{"formula": "TlDyF4", "sg": "P4/mmm", "xc": "DFT-r2SCAN", "volume [Å³/atom]": 16.2}
{"formula": "LaPt2Si", "sg": "Cmcm", "xc": "DFT-PBE", "volume [Å³/atom]": 20.2}
{"formula": "RhSbSe", "sg": "P213", "xc": "r²SCAN+rVV10", "volume [Å³/atom]": 19.9}
{"formula": "orthorhombic LiTiCl₃", "sg": "Fddd", "xc": "r²SCAN+U+rVV10", "volume [Å³/atom]": 20.7}
{"formula": "rhombohedral Ba₂NiSbO₆", "sg": "R3̄m", "xc": "r²SCAN+U", "volume [Å³/atom]": 14.1}
{"formula": "Be4SiN4", "sg": "P63mc", "xc": "DFT-r2SCAN", "volume [Å³/atom]": 7.5}
{"formula": "cubic CsLiMoO₄", "sg": "F4̄3m", "xc": "r²SCAN0", "volume [Å³/atom]": 22.0}
{"formula": "trigonal Li₅Cd₂Pb₂", "sg": "P3̄m1", "xc": "DFT-r2SCAN", "volume [Å³/atom]": 19.6}
{"formula": "triclinic Pd₆As₂Se₁₁", "sg": "P1", "xc": "DFT-r2SCAN", "volume [Å³/atom]": 25.8}
{"formula": "hexagonal Be₂CrN₃", "sg": "P6₃/mmc", "xc": "DFT-r2SCAN", "volume [Å³/atom]": 7.7}
{"formula": "orthorhombic Sb₂O₃", "sg": "Ama2", "xc": "DFT-PBE", "volume [Å³/atom]": 22.4, "experiment": "Sb2O3 (Fd-3m): volume 17.10 Å³/atom (diffraction)"}
{"formula": "orthorhombic CsHg₃Cl₅", "sg": "Cmcm", "xc": "r²SCAN+rVV10", "volume [Å³/atom]": 29.1}